DFT results

- 2H ε-GaSe: DFT-LDA calculated widest gap near the Fermi level 0.731 eV, calculated gap between filled and empty levels 0.731 eV; vs expt.: band gap 2.0 eV (300 K)
- ZrSnS4, sheet: HSE12s calculated widest gap near the Fermi level 2.272 eV, calculated gap between filled and empty levels 2.272 eV
- Nb2Sr2O7 [C2/m], neutral V_Sr, calculated in a cell of 33 atoms: HSE calculated widest gap near the Fermi level 2.924 eV, calculated gap between filled and empty levels 2.461 eV, net spin moment of the cell 2 μB, largest spin moment on one atom 0.817 μB; vs expt.: undoped Nb2Sr2O7 (layered perovskite, Cmc21): band gap 3.9 eV
- Al3GaIn2As6 [P31m], Tl_Al, site fraction 1/9: r²SCAN calculated widest gap near the Fermi level 1.082 eV, calculated gap between filled and empty levels 1.082 eV
- MnLiKCl6 [P312]: DSH (remark: doubtful) calculated widest gap near the Fermi level 3.606 eV
- Mg2TaN3 [C2/c], Se substituting for N (next to 3 Mg and 2 Ta), 1 in 24: HSE calculated widest gap near the Fermi level 2.477 eV, calculated gap between filled and empty levels 0.000 eV
- Sc2MnTeO8 [Cmmm], neutral Mn-on-Sc antisite, 24-atom cell: DD-PBE0 calculated widest gap near the Fermi level 1.330 eV, calculated gap between filled and empty levels 1.330 eV, net spin moment of the cell 10 μB, largest spin moment on one atom 3.355 μB
- Cs4Cl3Br [Cmmm], I substituting for Cl (site 2 of 2), 1 in 12: SCAN+rVV10 calculated widest gap near the Fermi level 4.593 eV, calculated gap between filled and empty levels 4.593 eV
- Mg2C3 [Pnnm], Pb_Mg, site fraction 1/16: r²SCAN calculated widest gap near the Fermi level 1.678 eV, calculated gap between filled and empty levels 1.678 eV
- ZnAuCsSe2 [Cmme], Al_Zn, 25% Al-doped: AK13 calculated widest gap near the Fermi level 2.429 eV, calculated gap between filled and empty levels 0.000 eV
- In5GaP4As2 [P-4m2], Ge substituting for P (next to 4 In), 1 in 8: r²SCAN calculated widest gap near the Fermi level 0.498 eV, calculated gap between filled and empty levels 0.000 eV
- Al2ScB3N6 [Cm]: HSE calculated widest gap near the Fermi level 4.330 eV, calculated gap between filled and empty levels 4.330 eV
- chalcopyrite MgSiP2 [I-42d], Mo_Mg, 25% Mo-doped: BLYP calculated widest gap near the Fermi level 0.497 eV, calculated gap between filled and empty levels 0.000 eV; vs expt.: undoped MgSiP2 (chalcopyrite, I-42d): band gap 2.34 eV (UV-vis-NIR transmittance)
- MgZnSeTe [R3m], As substituting for Se, 1 in 7: vdW-DF3-opt2 calculated widest gap near the Fermi level 1.514 eV, calculated gap between filled and empty levels 0.000 eV
- Tl2PtCl6 [Fm-3m], Te substituting for Cl, 1 in 24: HISS (remark: doubtful) calculated widest gap near the Fermi level 1.376 eV, calculated gap between filled and empty levels 1.376 eV, net spin moment of the cell 1 μB, largest spin moment on one atom 0.470 μB
- GaAsS3Se [P1]: AM05 calculated widest gap near the Fermi level 1.446 eV, calculated gap between filled and empty levels 1.446 eV
- Mg2SiO4 [Cmc21], Cr substituting for Si, 1 in 6: HISS calculated widest gap near the Fermi level 3.598 eV, calculated gap between filled and empty levels 3.598 eV, net spin moment of the cell 2 μB, largest spin moment on one atom 1.742 μB; vs expt.: undoped Mg2SiO4 (forsterite, Pnma): band gap 7.8 eV
- AlOCl, neutral V_O in a sheet, calculated in a cell of 24 atoms: HISS calculated widest gap near the Fermi level 5.462 eV, calculated gap between filled and empty levels 5.462 eV
- SnPbSe2 [P-1], neutral Pb_Sn (site 1 of 2), calculated in a cell of 24 atoms: CAM-B3LYP calculated widest gap near the Fermi level 1.781 eV, calculated gap between filled and empty levels 1.781 eV
- ScSbO4 [C2/c]: LC-ωPBE calculated widest gap near the Fermi level 10.34 eV, calculated gap between filled and empty levels 10.34 eV
- ZnMgO2 [Cmmm], neutral V_Zn (site 2 of 2), calculated in a cell of 24 atoms: LC-ωPBE (remark: doubtful: the moment doesn't fit the electron count, so bands are partly filled on this k-mesh) calculated widest gap near the Fermi level 2.843 eV, calculated gap between filled and empty levels 0.000 eV, net spin moment of the cell 1 μB, largest spin moment on one atom 0.209 μB; vs expt.: Mg0.5Zn0.5O (alloy): band gap 4.5 eV (film, metastable solid solution)
- ZrI2Cl [Amm2], neutral I_Cl, calculated in a cell of 32 atoms: HSE06+D3(BJ) (remark: doubtful) calculated widest gap near the Fermi level 0.791 eV
- GaAl6N7 [Imm2]: HSE calculated widest gap near the Fermi level 4.354 eV, calculated gap between filled and empty levels 4.354 eV
- SnCdPb6S8 [P2/m], neutral V_S (next to 1 Cd and 5 Pb), calculated in a cell of 32 atoms: r²SCAN calculated widest gap near the Fermi level 0.286 eV, calculated gap between filled and empty levels 0.286 eV